Computed values

Crystal & Symmetry & System & measured & Method & Remark & Result \\
\hline
monoclinic Al$_5$AgCo & Cm & - & - & DFT (PBEsol) & - & formation energy -0.13 eV atom⁻¹ \\
FeBr$_2$ & - & two-dimensional crystal & - & DFT-LDA & - & frequency of the lowest Γ-point optical mode (negative values denote imaginary frequencies) 99.35 cm⁻¹ \\
monoclinic CuLaS$_2$ & P2$_1$/c & pressurized to 16 GPa & - & DFT (PBEsol) & - & calculated minimum vertical band gap 0.860 eV \\
Sc$_2$PCl$_2$I & - & two-dimensional crystal, under an in-plane biaxial strain of +1.5% & - & DFT (PBEsol) & - & valence band maximum below the vacuum level 4.79 eV \\
tetragonal Mo$_2$W$_2$GeSi$_7$ & P4mm & - & - & PET-OMat-S (machine-learned potential) & - & volume per atom 13.8 Å³ per atom \\
ScCuTe2 & P3m1 & -2% uniaxial strain along [11-20] & - & PET-OMat-S+D3(BJ) (machine-learned potential) & without LO-TO splitting & highest optical phonon frequency at Γ 239 cm⁻¹ \\
monoclinic RuTiW$_2$O$_8$ & P2/m & - & - & SevenNet-l3i5 (machine-learned potential) & doubtful: it relaxed to a cell whose proportions differ from the given one's by over 8% & volume per atom 11.4 Å³ per atom \\
SnCsI$_2$Br perovskite & P4/mmm & - & - & PET-MAD-S 1.6 (machine-learned potential) & - & frequency of the lowest Γ-point optical mode (negative values denote imaginary frequencies) 11.49 cm⁻¹ \\
ZnAl2O4 spinel & Fd-3m & - & formation enthalpy -2071 kJ/mol (298 K) & DFT-LDA & doubtful: it includes the strain energy of another functional's geometry & formation energy -2.96 eV atom⁻¹ \\
monoclinic Sn$_2$Ge$_2$S$_3$Se$_3$ & C2/m & lattice parameters set to Pb$_2$Ge$_2$S$_3$Se$_3$ values & - & rev-vdW-DF2 & - & average nearest-neighbour interatomic distance 2.642 Å; mean bond length between the Sn site and its 6 nearest neighbours 2.779 Å \\
rhombohedral AuSbAsBr & R3m & - & - & AM05 & - & formation energy 0.05 eV atom⁻¹ \\
C3Si & P-4m2 & -1% biaxial strain in the (001) plane & - & rSCAN & - & calculated band gap 1.51 eV \\
orthorhombic Al$_8$CuRh$_2$Nb & Cmmm & - & - & PW91 & doubtful: it includes the strain energy of another functional's geometry & formation energy -0.34 eV atom⁻¹ \\
trigonal CdMgS$_2$ & P3m1 & pressurized to 2 GPa & - & WC & - & volume per atom 23.0 Å³ per atom \\
CrN & P63/mmc & - & CrN (Fm-3m): formation enthalpy -121 kJ/mol, or -0.627 eV/atom (298 K) & PET-OMat-S (machine-learned potential) & - & formation energy -0.60 eV atom⁻¹ \\
L12 Cu$_3$Pd & Pm$\bar{3}$m & - & volume 12.56 Å³/atom (diffraction) & DFT (PBE) & - & volume per atom 12.9 Å³ per atom \\
tetragonal ZrTiPb$_2$O$_6$ & P4/mmm & - & - & DFT (PBE) & without LO-TO splitting & highest optical phonon frequency at Γ 761 cm⁻¹ \\
cubic AlGe$_2$TaO$_6$ & Fm$\bar{3}$m & pressurized to 4 GPa & - & DFT-LDA & - & unit-cell edge length a 7.539 Å; crystallographic density D$_x$ 6.962 g/cm3; average nearest-neighbour interatomic distance 2.012 Å; shortest Ge nearest-neighbour distance 2.666 Å; first-shell Ge bond distance (max.) 2.666 Å; volume change -1.801 % \\
cubic Al$_4$SbAs$_3$ & P$\bar{4}$3m & - & - & r2SCAN meta-GGA & - & elastic stiffness c44 52.86 GPa; Poisson's ratio (Voigt–Reuss–Hill average) 0.254; H$_V$ (empirical estimate) 6.222 GPa; polycrystalline longitudinal elastic wave velocity v$_l$ 5.690 km/s; S-wave velocity of the polycrystalline material 3.268 km/s; θ$_D$^el 372.3 K \\
monoclinic ReMoS$_4$ & Pm & +3% biaxial (001) strain at constant perpendicular cell length & - & PBE+D3(BJ) & - & average nearest-neighbour interatomic distance 2.393 Å; shortest Mo nearest-neighbour distance 2.404 Å; first-shell Mo bond distance (max.) 2.462 Å \\
monoclinic NbCoSc$_2$O$_6$ & C2/m & - & - & DFT (PBE) & - & volume per atom 12.2 Å³ per atom \\
HfZrMo2N4 & Pmm2 & - & - & r2SCAN meta-GGA & - & unit-cell edge length a 2.996 Å; b 5.566 Å; c-axis lattice parameter 5.207 Å; crystallographic density D$_x$ 9.898 g/cm3; average nearest-neighbour interatomic distance 2.208 Å; shortest N nearest-neighbour distance 2.196 Å \\
orthorhombic NbVSe$_4$ & Cmmm & - & - & revPBE & doubtful & formation energy -0.64 eV atom⁻¹ \\
hexagonal TaC & P6$_3$/mmc & wurtzite starting geometry & TaC (Fm-3m): volume 11.04 Å³/atom (diffraction) & DFT (PBE) & - & volume per atom 13.2 Å³ per atom \\
Ge9Sn2Si & Cm & +1.5% uniaxial strain along [001], other dimensions held & - & SevenNet-l3i5 (machine-learned potential) & - & strain energy E$_s$ 1.597 meV per atom; uniaxial tensile stress (negative in compression) 1.330 GPa \\
orthorhombic SnGeSi & Imm2 & +0.8% equibiaxial strain in (100) & - & CHGNet 0.3.0 (machine-learned potential) & doubtful: it relaxed to a cell whose proportions differ from the given one's by over 8% & strain energy E$_s$ 0.334 meV per atom; average of the two in-plane principal stresses (tension taken as positive) 0.276 GPa \\
Fe2PBi & P-6m2 & at 7.5 GPa & - & DFT (PBE) & doubtful & net spin moment 0.46 μB per atom \\
LuTaO4 & Cmmm & - & - & r2SCAN meta-GGA & doubtful & hole effective mass (harmonic mean over directions) 2.147 m_0 \\
NiCu & Pm-3m & - & - & MEAM (force field) & - & E − E(P$\bar{6}$m2) 126.1 meV per atom \\
In$_2$TeSe & - & two-dimensional crystal, under an in-plane biaxial strain of -1% & - & DFT (PBEsol) & - & calculated band gap 1.49 eV \\
orthorhombic SnSi$_4$Ge$_5$ & Imm2 & - & - & HSE06@PBE & doubtful: the step to a band edge, which was taken from another method's bands, may not hold here & calculated band gap 0.80 eV \\
monoclinic GaYSc$_3$N$_5$ & Cm & - & - & PET-OMat-S (machine-learned potential) & - & volume per atom 12.0 Å³ per atom \\